cobalt chromite [Fd$\bar{3}$m]
functional: MACE-MPA-0 (machine-learned potential)
volume: 11 Å³ per atom
measured: volume = 10.34 Å³/atom (diffraction)

WZrS$_2$Se$_2$ [Pm]
functional: r2SCAN+D3(BJ)
volume: 21 Å³ per atom